First-principles data

Calculations on FePt [Pm-3m] with WC (remark: not the ground state) yield a magnetic moment of 1.72 μB per atom. In the lab, FePt (P4/mmm) shows a net moment of 1.7 μB/atom.
Calculations on orthorhombic ordered W$_{0.5}$Mo$_{0.5}$ [Cmmm] (+2% biaxial strain parallel to (100)) with r2SCAN meta-GGA yield an electronic DOS g(E$_{F}$) of 0.467 states/eV per atom and a mean Fermi velocity ⟨v$_{F}$⟩ of 8.086 10⁵ m/s.
With PBE+U, we obtain for orthorhombic AsCsMnO$_{4}$ [Pnma] an enthalpy of formation of -2.02 eV atom⁻¹.
Calculations on hexagonal indium(II) telluride (InTe) [P$\bar{6}$m2] (+1.5% biaxial strain parallel to (0001)) with r2SCAN meta-GGA yield a direction-averaged hole mass m$_{h}$ (harmonic mean) of 0.095 m_0. When unstrained InTe (tetragonal, I4/mcm) is measured, the hole mass is 0.26 m_e.
Calculations on Ti3AlC2 [P63/mmc] with DFT (PBEsol) yield a cell volume per atom of 12.4 Å³/atom.
Calculations on NaLi3H8N4 [C2] (at 1.5 GPa) with r2SCAN meta-GGA yield a softest optical mode frequency at q = 0 (negative if unstable) of 34.26 cm-1.
Calculations on orthorhombic ordered K$_{0.5}$Rb$_{1.5}$NiO$_{2}$ [Amm2] with DFT (PBE) yield a magnetic moment of 0.40 μB per atom.
With PET-OMAD-S (machine-learned potential), we obtain for tetragonal GeP$_{2}$Pb [I$\bar{4}$2d] an enthalpy of formation of 0.12 eV atom⁻¹.
Calculations on wurtzite aluminum monophosphide [P6$_{3}$mc] with r2SCAN meta-GGA yield a cell volume per atom of 20.5 Å³/atom.
With DFT (PBEsol), we obtain for CoPtNi6 [Fm-3m] a cell volume per atom of 11.1 Å³/atom.
With DFT (PBE), we obtain for orthorhombic ordered Hf$_{0.25}$Zr$_{0.75}$O$_{2}$ [Amm2] (uniaxial strain ε = +1.5% along [100]) (remark: doubtful) a direction-averaged hole mass m$_{h}$ (harmonic mean) of 1.199 m_0.
With r2SCAN+rVV10, we obtain for Te [Pmma] a Debye temperature Θ$_{D}$ from the average sound velocity of 116.2 K. Experimentally, Te (P3121) has a Debye temperature of 153 K (low-temperature value).